At the PET-MAD-S 1.6 (machine-learned potential) level, the (100) surface of orthorhombic ZrTiSi2 in Pmn2_1, #31 (7.4 Å film) shows a surface energy per unit area of 1.98 J m⁻².
According to vdW-DF2, monoclinic Mg3ZnSn2Si2N8 in C2, #5 (remark: doubtful: it includes the strain energy of another functional's geometry) has a formation enthalpy of -0.81 eV/atom.
At the DFT-PBEsol level, orthorhombic CrCS in Pmn2_1, #31 shows a formation enthalpy of 0.19 eV/atom.
At the DFT-r2SCAN level, scandium incorporated on the niobium sublattice in hexagonal Nb2CP in P6_3/mmc, #194 (1 in 16) shows a ΔE_sub of -0.92 eV.
At the rev-vdW-DF2 level, a two-dimensional structure of trigonal PtS2 (platinum disulfide) in P-3m1, #164 (1 layer) shows an ionization potential (IP) of 6.42 eV.
At the SevenNet-0 (machine-learned potential) level, the (010) surface of Pd4Co2Si3 in Amm2 (10.3 Å film) shows a surface energy per unit area of 1.66 J m⁻².
At the DFT-PBEsol level, the (001) surface of pyrite-type PtSb2 in Pa-3 (12.9 Å film) shows a surface energy per unit area of 0.92 J m⁻².
According to RPBE, a (111) film of Mg3Cd (about 13 Å thick) has an electronic density of states near the Fermi level (within about 0.2 eV) of 0.432 states/eV per atom.
At the DFT-PBE level, the (010) surface of orthorhombic TaW in Cmmm, #65 (4.6 Å film) shows a work function φ of 4.71 eV.
At the rev-vdW-DF2 level, a two-dimensional structure of α-germanium selenide in Pnma, #62 (2 layers) shows an EA of 3.72 eV. In the lab, GeSe (Pnma) shows an electron affinity of 4.27 eV (ionisation energy less the band gap).
According to PBE+D3(BJ), a two-dimensional structure of rhombohedral GaS (gallium(II) sulfide) in R3m, #160 (1 layer) has a cleavage energy of 0.30 J m⁻².
According to DFT-PBEsol, the (11-20) surface of trigonal Zn2SeTe in P3m1, #156 (6.2 Å film) has an EA of 3.53 eV.
At the PBEsol+U level, tetragonal Hf4TiSnSi2O16 in P-4m2, #115 shows an effective mass of electrons of 0.70 m₀.
According to BLYP, the (111) surface of L12 ZrIr3 in Pm-3m (11.5 Å film) has an electronic density of states near the Fermi level (within about 0.2 eV) of 1.012 states/eV per atom.
At the rev-vdW-DF2 level, a two-dimensional structure of rhombohedral GeSb2SeTe3 in R3m, #160 (2 layers) (remark: doubtful) shows a work function φ of 5.37 eV.
According to non-SCC DFTB (tight binding), monoclinic SiO2 (silica) in Cc, #9 has a cell volume per atom of 14.3 Å^3/atom. Measurements on it find a volume of 14.74 Å³/atom (diffraction).
According to DFT-r2SCAN, SrMgO4 in P21/c has an effective mass of electrons of 1.17 m₀.
At the DFT-r2SCAN level, neutral hydrogen in an interstitial position in monoclinic Sn2GeSi3N8 in Pm, #6 (28-atom cell) shows a maximum change in position of a host atom of 0.521 Å.
According to RPBE, a neutral niobium monovacancy (site 2 of 2) in rhombohedral HfNb3O8 in R-3m, #166 (36-atom cell, from the pure elements) (remark: doubtful: it includes the strain energy of another functional's geometry) has a defect formation energy of -0.39 eV.
At the DFT-PBE level, neutral sulfur on the aluminum site in triclinic GaAlS3 in P-1, #2 (30-atom cell) shows a net spin magnetization integrated over the cell of 0.999 Bohr magnetons and a largest local spin magnetic moment μ_spin of 0.246 Bohr magnetons.
At the HSE06@PBE level, the (100) surface of tetragonal HfZrO4 (HZO) in I-4m2, #119 (8.0 Å film) shows an ionization potential (IP) of 7.97 eV.
At the DFT-PBEsol level, rhombohedral Li2TaNbO6 in R3, #146 shows a Γ-point frequency of the computational cell's topmost phonon branch of 891.6 cm-1 and a mixing enthalpy with respect to R3c LiNbO3 and R3c LiTaO3 of 1.800 meV per atom.
At the DFT-PBEsol level, neutral copper on the nickel site in rhombohedral CoNiCu4 in R-3m, #166 (24-atom cell) shows an electronic density of states near the Fermi level (within about 0.4 eV) of 1.015 states/eV per atom, a spin polarisation near the Fermi level of -49.91 %, a net spin magnetization integrated over the cell of 6.559 Bohr magnetons and a largest local spin magnetic moment μ_spin of 1.520 Bohr magnetons.
At the PBE+D3(BJ) level, the (110) surface of orthorhombic Al3PN2 in Cmc2_1, #36 (10.1 Å film) (remark: doubtful: it includes the strain energy of another functional's geometry) shows a surface energy per unit area of 1.64 J m⁻².